{"compound": "Cr₃BO₆", "space_group": "Pnma, orthorhombic", "method": "r2SCAN+U", "rigidity modulus [GPa]": 123, "Young's modulus [GPa]": 311}
{"compound": "Na4CdP2", "space_group": "Cc", "method": "DFT-r2SCAN", "rigidity modulus [GPa]": 23, "Young's modulus [GPa]": 58}
{"compound": "RuVO4", "space_group": "Pc", "method": "DFT-r2SCAN", "rigidity modulus [GPa]": 98, "Young's modulus [GPa]": 257}
{"compound": "Mg8Ni3Mn2O13", "space_group": "P1", "method": "r2SCAN+U", "rigidity modulus [GPa]": 115, "Young's modulus [GPa]": 282}
{"compound": "SrCa3Al4Ge4", "space_group": "P-6m2", "method": "DFT-r2SCAN", "rigidity modulus [GPa]": 37, "Young's modulus [GPa]": 89}
{"compound": "Pt₃Te₂", "space_group": "R3̄m, rhombohedral", "method": "r2SCAN+D4", "rigidity modulus [GPa]": 16, "Young's modulus [GPa]": 44}
{"compound": "BaPo", "space_group": "P63/mmc", "method": "r2SCAN+rVV10", "rigidity modulus [GPa]": 16, "Young's modulus [GPa]": 40}
{"compound": "TlBaLaSc₂Se₂S₄", "space_group": "Cc, monoclinic", "method": "DFT-r2SCAN", "rigidity modulus [GPa]": 25, "Young's modulus [GPa]": 64}
{"compound": "Cu₆AgZn₆", "space_group": "I4/mmm, tetragonal", "method": "DFT-r2SCAN", "rigidity modulus [GPa]": 43, "Young's modulus [GPa]": 115}
{"compound": "TiMoB4", "space_group": "Immm", "method": "DFT-r2SCAN", "rigidity modulus [GPa]": 228, "Young's modulus [GPa]": 543}
{"compound": "Cs₂AlRe(CN)₆", "space_group": "Fm3̄m, cubic", "method": "r2SCAN+rVV10", "rigidity modulus [GPa]": 23, "Young's modulus [GPa]": 64}
{"compound": "Pb2SnGeTe4", "space_group": "Cm", "method": "r2SCAN+rVV10", "rigidity modulus [GPa]": 21, "Young's modulus [GPa]": 52}
{"compound": "Cs2LaReN4", "space_group": "P21", "method": "DFT-r2SCAN", "rigidity modulus [GPa]": 19, "Young's modulus [GPa]": 50}
{"compound": "tantalum carbide", "space_group": "P6₃/mmc, hexagonal", "method": "r2SCAN+rVV10", "rigidity modulus [GPa]": 232, "Young's modulus [GPa]": 567, "expt.": "TaC (Fm-3m): shear modulus = 216 GPa (room-temperature experiment of Brown et al. 1966), Young's modulus = 560 GPa"}
{"compound": "Lu₄Cu₃ZnSn₄", "space_group": "P3m1, trigonal", "method": "DFT-r2SCAN", "rigidity modulus [GPa]": 57, "Young's modulus [GPa]": 140}
{"compound": "Cs₂NaNi₃RhTe₆", "space_group": "R3̄m, rhombohedral", "method": "r2SCAN+rVV10", "rigidity modulus [GPa]": 19, "Young's modulus [GPa]": 48}
{"compound": "Re₂Al", "space_group": "I4/mmm, tetragonal", "method": "DFT-r2SCAN", "rigidity modulus [GPa]": 154, "Young's modulus [GPa]": 390}
{"compound": "SrCd₂Sb₂", "space_group": "Pnma, orthorhombic", "method": "DFT-r2SCAN", "rigidity modulus [GPa]": 13, "Young's modulus [GPa]": 36}
{"compound": "Sn₃GeO₄", "space_group": "R3, rhombohedral", "method": "r2SCAN+rVV10", "rigidity modulus [GPa]": 24, "Young's modulus [GPa]": 59}
{"compound": "Ti₂Nb", "space_group": "P3̄m1, trigonal", "method": "r2SCAN+rVV10", "rigidity modulus [GPa]": 27, "Young's modulus [GPa]": 75}
{"compound": "Rh₃In₃Ge₄", "space_group": "Im3̄m, cubic", "method": "DFT-r2SCAN", "rigidity modulus [GPa]": 49, "Young's modulus [GPa]": 130}
{"compound": "GeSbSe", "space_group": "Pnna, orthorhombic", "method": "r2SCAN+D4", "rigidity modulus [GPa]": 11, "Young's modulus [GPa]": 29}
{"compound": "Mo₂P₂O₁₁", "space_group": "Cm, monoclinic", "method": "r2SCAN+U", "rigidity modulus [GPa]": 35, "Young's modulus [GPa]": 91}
{"compound": "CoBiSb2", "space_group": "Immm", "method": "r2SCAN+rVV10", "rigidity modulus [GPa]": 59, "Young's modulus [GPa]": 145}